Calculated properties

| formula | space group | case | theory | remark | result | experiment |
|---|---|---|---|---|---|---|
| orthorhombic CsLi<sub>2</sub>F<sub>3</sub> | Cmc2<sub>1</sub> | - | r2SCAN meta-GGA | - | calculated direct band gap 8.06 eV | - |
| monoclinic LiBaInSb<sub>2</sub> | P2/m | - | GGA-PBE | - | mass density 5.12 g/cc; cohesive energy of the solid 2.91 eV/atom; DOS at the Fermi level 0.01 per eV per atom | - |
| fluorite-type PtGa2 | Fm-3m | - | GGA-PBE | - | compression modulus 109 GPa | - |
| UO2F2 | R-3m | - | r²SCAN+rVV10 | - | mass density 6.67 g/cc; E<sub>hull</sub> (compound itself excluded from the hull) -97 meV atom⁻¹; cohesive energy of the solid 6.16 eV/atom | density = 6.37 g/cm³ (calculated from X-ray cell, X-ray diffraction) |
| CrNbVO6 | P-421m | - | r²SCAN+U | - | calculated direct band gap 1.00 eV | - |
| ErRh2Si | Cmcm | no spin | GGA-PBE | - | shear modulus μ 47 GPa; tensile modulus 129 GPa | - |
| orthorhombic U<sub>2</sub>O<sub>5</sub> | Cmmm | - | r²SCAN+rVV10 | - | cell volume per atom 17.9 Å³ per atom | U2O5 (Pnma): volume = 16.04 Å³/atom (diffraction) |
| tetragonal Nb<sub>2</sub>CrAu<sub>2</sub> | I4/mmm | - | r2SCAN meta-GGA | - | net magnetic moment μ 0.00 μ_B/atom | - |
| tetragonal Ba<sub>3</sub>Mg<sub>4</sub>Cu<sub>2</sub>Ge<sub>6</sub> | I4/mmm | - | r2SCAN meta-GGA | - | mass density 5.14 g/cc; cohesive energy of the solid 3.42 eV/atom; DOS at the Fermi level 0.262 per eV per atom | - |
| Ca5Pb2S2I10 | P3m1 | - | r²SCAN+rVV10 | - | calculated band gap 1.96 eV | - |
| cubic BeB<sub>2</sub> | F-43m | - | GGA-PBE | - | calculated direct band gap 1.26 eV | - |
| SrPbMnO4 | I4mm | - | r²SCAN+rVV10 | - | calculated band gap 0.35 eV | - |
| rhombohedral NiAuF<sub>6</sub> | R-3 | - | r²SCAN+U | - | mass density 6.12 g/cc; E<sub>hull</sub> (compound itself excluded from the hull) 2 meV atom⁻¹ | - |
| monoclinic Eu<sub>2</sub>H<sub>2</sub>(BH<sub>4</sub>)Cl | Cm | - | r2SCAN meta-GGA | - | mass density 4.87 g/cc; E<sub>hull</sub> (compound itself excluded from the hull) 4 meV atom⁻¹; cohesive energy of the solid 3.44 eV/atom | - |
| rhombohedral Gd<sub>3</sub>O<sub>2</sub>NH<sub>2</sub> | R3m | - | GGA-PBE | - | largest local moment 6.79 μ_B; μ<sub>0M</sub> 0.00 T; min(E<sub>non</sub>-FM) − E<sub>FM</sub> -9 meV per magnetic atom | - |
| trigonal KV<sub>4</sub>C<sub>2</sub>O<sub>2</sub> | P-3m1 | - | r2SCAN meta-GGA | - | net magnetic moment μ 0.00 μ_B/atom | - |
| Rh6IrB3 | Cmc21 | - | r2SCAN meta-GGA | - | mass density 11.99 g/cc; E<sub>hull</sub> (compound itself excluded from the hull) 43 meV atom⁻¹; DOS at the Fermi level 0.96 per eV per atom | - |
| RbTlTe2 | I4/mcm | - | HSEsol | - | E<sub>form</sub> -0.62 eV/atom | - |
| AgMnF4 | P-1, triclinic | - | r²SCAN+rVV10 | - | calculated band gap 1.52 eV | - |
| CH4O3Se | P-1 | - | r²SCAN+rVV10 | - | E<sub>form</sub> -0.58 eV/atom | - |
| orthorhombic Cs<sub>10</sub>Cu<sub>9</sub>Br<sub>6</sub>Cl<sub>14</sub> | Imm2 | - | r2SCAN meta-GGA | the magnetic order is undecided | largest local moment 0.18 μ_B; μ<sub>0M</sub> 0.01 T; absolute DOS spin polarization at E<sub>F</sub> 89 %; min(E<sub>non</sub>-FM) − E<sub>FM</sub> 1 meV per magnetic atom | - |
| beta-ferrous molybdate | - | - | r²SCAN+U | - | mass density 4.33 g/cc; E<sub>hull</sub> (compound itself excluded from the hull) 15 meV atom⁻¹ | density = 4.368 g/cm³ (β (MnMoO4 type, monoclinic), X-ray density) |
| trigonal TeO<sub>2</sub> | P3<sub>1</sub>21 | - | r2SCAN meta-GGA | - | cell volume per atom 15.8 Å³ per atom | TeO2 (P41212): volume = 14.66 Å³/atom (diffraction) |
| orthorhombic ZnSnNCl | Pna2<sub>1</sub> | - | r2SCAN meta-GGA | - | cell volume per atom 19.4 Å³ per atom | - |